First-principles data

| Compound | Space group | Case | Method | Remark | Result | experimental value |
|---|---|---|---|---|---|---|
| orthorhombic Mn₃SiO₄F₂ | Pnma | at 300 K | r2SCAN+U | - | phonon thermal conductivity (κ_ph) 3.1 W/(m K); k_L (no isotope scattering) 3.2 W/(m K); lattice thermal conductivity at a crystallite size of 100 nm 2.5 W/(m K); thermal diffusivity α (lattice only) 1.2 mm²/s; isochoric heat capacity per unit volume 2.65 MJ/(m³ K); anharmonic phonon linewidth as a percentage of phonon frequency (weighted by heat capacity) 3.1 | - |
| orthorhombic TiGeO₄ | Cmmm | at 600 K | r2SCAN | - | phonon thermal conductivity (κ_ph) 8.7 W/(m K); k_L (no isotope scattering) 8.8 W/(m K); lattice thermal conductivity at a crystallite size of 100 nm 7.0 W/(m K); thermal diffusivity α (lattice only) 2.3 mm²/s; isochoric heat capacity per unit volume 3.81 MJ/(m³ K); anharmonic phonon linewidth as a percentage of phonon frequency (weighted by heat capacity) 5.5 | - |
| monoclinic Ba₂AlGeP | P2₁/m | at 300 K | r2SCAN+rVV10 | - | κ_lat (a axis) 1.4 W/(m K); b-direction phonon thermal conductivity k_ph 3.8 W/(m K); κ_ph ∥ c 1.5 W/(m K) | - |
| tetragonal ThFeAsN | P4/nmm | at 300 K | r2SCAN | - | phonon thermal conductivity (κ_ph) 14 W/(m K); k_L (no isotope scattering) 14 W/(m K); lattice thermal conductivity at a crystallite size of 100 nm 8.6 W/(m K); thermal diffusivity α (lattice only) 7.2 mm²/s; isochoric heat capacity per unit volume 2.01 MJ/(m³ K); anharmonic phonon linewidth as a percentage of phonon frequency (weighted by heat capacity) 0.84 | - |
| hexagonal Cu₆WSiS₈ | P6₃mc | at 600 K | r2SCAN | - | κ_lat (a axis) 2.6 W/(m K); b-direction phonon thermal conductivity k_ph 2.6 W/(m K); κ_ph ∥ c 2.3 W/(m K) | - |
| TiFeAl2 | F-43m | at 300 K | r2SCAN | - | phonon thermal conductivity (κ_ph) 14 W/(m K); k_L (no isotope scattering) 14 W/(m K); lattice thermal conductivity at a crystallite size of 100 nm 10 W/(m K); thermal diffusivity α (lattice only) 5.3 mm²/s; isochoric heat capacity per unit volume 2.63 MJ/(m³ K); anharmonic phonon linewidth as a percentage of phonon frequency (weighted by heat capacity) 1.3 | - |
| monoclinic ZnInGaSe₂S₂ | C2 | at 300 K | r2SCAN | - | phonon thermal conductivity (κ_ph) 8.0 W/(m K); k_L (no isotope scattering) 8.1 W/(m K); lattice thermal conductivity at a crystallite size of 100 nm 3.7 W/(m K); thermal diffusivity α (lattice only) 5.1 mm²/s; isochoric heat capacity per unit volume 1.57 MJ/(m³ K); anharmonic phonon linewidth as a percentage of phonon frequency (weighted by heat capacity) 1.2 | - |
| fcc Ir | Fm-3m | at 600 K | r2SCAN | metallic, and in good metals electrons carry most of the heat; by r2SCAN, their part is 160 W/(m K) at 300 K; the lattice part leaves out scattering by electrons, so may be too high | phonon thermal conductivity (κ_ph) 19 W/(m K); k_L (no isotope scattering) 20 W/(m K); lattice thermal conductivity at a crystallite size of 100 nm 15 W/(m K); thermal diffusivity α (lattice only) 6.7 mm²/s; isochoric heat capacity per unit volume 2.89 MJ/(m³ K); anharmonic phonon linewidth as a percentage of phonon frequency (weighted by heat capacity) 0.69 | - |
| hexagonal Gd₃WO₆(BO₃) | P6₃ | at 600 K | r2SCAN | - | phonon thermal conductivity (κ_ph) 1.6 W/(m K); k_L (no isotope scattering) 1.7 W/(m K); lattice thermal conductivity at a crystallite size of 100 nm 1.5 W/(m K); thermal diffusivity α (lattice only) 0.54 mm²/s; isochoric heat capacity per unit volume 3.05 MJ/(m³ K); anharmonic phonon linewidth as a percentage of phonon frequency (weighted by heat capacity) 5.6 | - |
| Cu2HgSiSe3S | Cm | at 300 K | r2SCAN | - | phonon thermal conductivity (κ_ph) 1.2 W/(m K); k_L (no isotope scattering) 1.3 W/(m K); lattice thermal conductivity at a crystallite size of 100 nm 0.80 W/(m K); thermal diffusivity α (lattice only) 0.70 mm²/s; isochoric heat capacity per unit volume 1.77 MJ/(m³ K); anharmonic phonon linewidth as a percentage of phonon frequency (weighted by heat capacity) 4.1 | - |
| orthorhombic CsSmZnTe₃ | Cmcm | at 300 K | r2SCAN+rVV10 | - | phonon thermal conductivity (κ_ph) 1.0 W/(m K); k_L (no isotope scattering) 1.0 W/(m K); lattice thermal conductivity at a crystallite size of 100 nm 0.83 W/(m K); thermal diffusivity α (lattice only) 0.91 mm²/s; isochoric heat capacity per unit volume 1.11 MJ/(m³ K); anharmonic phonon linewidth as a percentage of phonon frequency (weighted by heat capacity) 2.6 | - |
| cubic cobalt metal | Fm3̄m | at 600 K | r2SCAN | metallic, and in good metals electrons carry most of the heat; by PBEsol, their part is 350 W/(m K) at 300 K; the lattice part leaves out scattering by electrons, so may be too high | phonon thermal conductivity (κ_ph) 22 W/(m K); k_L (no isotope scattering) 22 W/(m K); lattice thermal conductivity at a crystallite size of 100 nm 19 W/(m K); thermal diffusivity α (lattice only) 5.9 mm²/s; isochoric heat capacity per unit volume 3.74 MJ/(m³ K); anharmonic phonon linewidth as a percentage of phonon frequency (weighted by heat capacity) 1.4 | - |
| monoclinic RbCrV₂O₇ | P2/c | at 300 K | r2SCAN+U | - | κ_lat (a axis) 1.5 W/(m K); b-direction phonon thermal conductivity k_ph 4.5 W/(m K); κ_ph ∥ c 5.7 W/(m K) | - |
| orthorhombic potassium triniobate | Cmcm | at 600 K | r2SCAN | - | phonon thermal conductivity (κ_ph) 1.7 W/(m K); k_L (no isotope scattering) 1.7 W/(m K); lattice thermal conductivity at a crystallite size of 100 nm 1.6 W/(m K); thermal diffusivity α (lattice only) 0.69 mm²/s; isochoric heat capacity per unit volume 2.52 MJ/(m³ K); anharmonic phonon linewidth as a percentage of phonon frequency (weighted by heat capacity) 6.5 | - |
| Y4Ga2O9 | P21/c | at 300 K | r2SCAN | - | κ_lat (a axis) 3.1 W/(m K); b-direction phonon thermal conductivity k_ph 2.8 W/(m K); κ_ph ∥ c 2.6 W/(m K) | - |
| α-moly disilicide | I4/mmm | at 600 K | r2SCAN | metallic, and in good metals electrons carry most of the heat; by r2SCAN, their part is 50 W/(m K) at 300 K; the lattice part leaves out scattering by electrons, so may be too high | phonon thermal conductivity (κ_ph) 20 W/(m K); k_L (no isotope scattering) 23 W/(m K); lattice thermal conductivity at a crystallite size of 100 nm 15 W/(m K); thermal diffusivity α (lattice only) 6.7 mm²/s; isochoric heat capacity per unit volume 2.97 MJ/(m³ K); anharmonic phonon linewidth as a percentage of phonon frequency (weighted by heat capacity) 0.62 | - |
| orthorhombic Y₃InS₆ | Pnnm | at 300 K | r2SCAN | - | κ_lat (a axis) 1.0 W/(m K); b-direction phonon thermal conductivity k_ph 1.1 W/(m K); κ_ph ∥ c 2.6 W/(m K) | - |
| orthorhombic NaTmGeO₄ | Pnma | at 300 K | r2SCAN | - | κ_lat (a axis) 4.2 W/(m K); b-direction phonon thermal conductivity k_ph 6.5 W/(m K); κ_ph ∥ c 4.8 W/(m K) | - |
| tetragonal copper zinc tin sulphide | P4̄2c | at 300 K | r2SCAN | - | κ_lat (a axis) 9.2 W/(m K); b-direction phonon thermal conductivity k_ph 9.2 W/(m K); κ_ph ∥ c 9.5 W/(m K) | Cu2ZnSnS4 (I-4): thermal conductivity = 5.1 W/(m K) (single crystal, 295 K, 3-omega method), thermal conductivity = 4.72 W/(m K) (300 K) |
| monoclinic pentavanadium octasulfide | C2/m | at 300 K | r2SCAN | - | κ_lat (a axis) 5.2 W/(m K); b-direction phonon thermal conductivity k_ph 7.4 W/(m K); κ_ph ∥ c 6.2 W/(m K) | - |
| tetragonal Sc₂VO₄(AsO₄) | I4̄m2 | at 300 K | r2SCAN | - | κ_lat (a axis) 4.5 W/(m K); b-direction phonon thermal conductivity k_ph 4.5 W/(m K); κ_ph ∥ c 4.0 W/(m K) | - |
| O3-type sodium thiochromite | R3̄m | at 600 K | r2SCAN | - | phonon thermal conductivity (κ_ph) 4.2 W/(m K); k_L (no isotope scattering) 4.3 W/(m K); lattice thermal conductivity at a crystallite size of 100 nm 3.7 W/(m K); thermal diffusivity α (lattice only) 1.9 mm²/s; isochoric heat capacity per unit volume 2.26 MJ/(m³ K); anharmonic phonon linewidth as a percentage of phonon frequency (weighted by heat capacity) 2.7 | - |
| monoclinic NiMnO₂F₂ | P2/c | at 300 K | r2SCAN+U | - | phonon thermal conductivity (κ_ph) 16 W/(m K); k_L (no isotope scattering) 16 W/(m K); lattice thermal conductivity at a crystallite size of 100 nm 10 W/(m K); thermal diffusivity α (lattice only) 5.0 mm²/s; isochoric heat capacity per unit volume 3.12 MJ/(m³ K); anharmonic phonon linewidth as a percentage of phonon frequency (weighted by heat capacity) 0.83 | - |
| trigonal Ba₃Si₆O₉N₄ | P3 | at 300 K | r2SCAN | - | phonon thermal conductivity (κ_ph) 3.3 W/(m K); k_L (no isotope scattering) 3.4 W/(m K); lattice thermal conductivity at a crystallite size of 100 nm 2.3 W/(m K); thermal diffusivity α (lattice only) 1.7 mm²/s; isochoric heat capacity per unit volume 1.91 MJ/(m³ K); anharmonic phonon linewidth as a percentage of phonon frequency (weighted by heat capacity) 1.6 | - |
| tetragonal LaMnO₄ | I4₁/amd | at 300 K | r2SCAN+U | - | κ_lat (a axis) 7.1 W/(m K); b-direction phonon thermal conductivity k_ph 7.1 W/(m K); κ_ph ∥ c 9.9 W/(m K) | - |
| monoclinic InSiS₃ | C2/m | at 600 K | r2SCAN+rVV10 | - | phonon thermal conductivity (κ_ph) 1.4 W/(m K); k_L (no isotope scattering) 1.4 W/(m K); lattice thermal conductivity at a crystallite size of 100 nm 1.2 W/(m K); thermal diffusivity α (lattice only) 0.76 mm²/s; isochoric heat capacity per unit volume 1.82 MJ/(m³ K); anharmonic phonon linewidth as a percentage of phonon frequency (weighted by heat capacity) 5.8 | - |
| triclinic WO3 | P-1 | at 300 K | r2SCAN | - | κ_lat (a axis) 8.7 W/(m K); b-direction phonon thermal conductivity k_ph 6.7 W/(m K); κ_ph ∥ c 5.4 W/(m K) | - |
| Ni2MnTi3(PO4)6 | R3 | at 300 K | r2SCAN+U | - | κ_lat (a axis) 2.3 W/(m K); b-direction phonon thermal conductivity k_ph 2.3 W/(m K); κ_ph ∥ c 2.0 W/(m K) | - |
| ThNiSn | F-43m | at 300 K | r2SCAN | - | phonon thermal conductivity (κ_ph) 6.6 W/(m K); k_L (no isotope scattering) 6.7 W/(m K); lattice thermal conductivity at a crystallite size of 100 nm 4.7 W/(m K); thermal diffusivity α (lattice only) 3.8 mm²/s; isochoric heat capacity per unit volume 1.71 MJ/(m³ K); anharmonic phonon linewidth as a percentage of phonon frequency (weighted by heat capacity) 1.2 | - |
| 15R-carborundum | - | at 600 K | r2SCAN | - | phonon thermal conductivity (κ_ph) 140 W/(m K); k_L (no isotope scattering) 150 W/(m K); lattice thermal conductivity at a crystallite size of 100 nm 62 W/(m K); thermal diffusivity α (lattice only) 42 mm²/s; isochoric heat capacity per unit volume 3.33 MJ/(m³ K); anharmonic phonon linewidth as a percentage of phonon frequency (weighted by heat capacity) 0.37 | - |
| alpha-gadolinium metaborate | - | at 300 K | r2SCAN | - | phonon thermal conductivity (κ_ph) 4.1 W/(m K); k_L (no isotope scattering) 4.2 W/(m K); lattice thermal conductivity at a crystallite size of 100 nm 3.6 W/(m K); thermal diffusivity α (lattice only) 1.7 mm²/s; isochoric heat capacity per unit volume 2.40 MJ/(m³ K); anharmonic phonon linewidth as a percentage of phonon frequency (weighted by heat capacity) 2.2 | - |
| orthorhombic K₃Cu₂O₄ | Cmcm | at 300 K | r2SCAN | - | phonon thermal conductivity (κ_ph) 2.5 W/(m K); k_L (no isotope scattering) 2.5 W/(m K); lattice thermal conductivity at a crystallite size of 100 nm 2.2 W/(m K); thermal diffusivity α (lattice only) 1.2 mm²/s; isochoric heat capacity per unit volume 2.12 MJ/(m³ K); anharmonic phonon linewidth as a percentage of phonon frequency (weighted by heat capacity) 3.0 | - |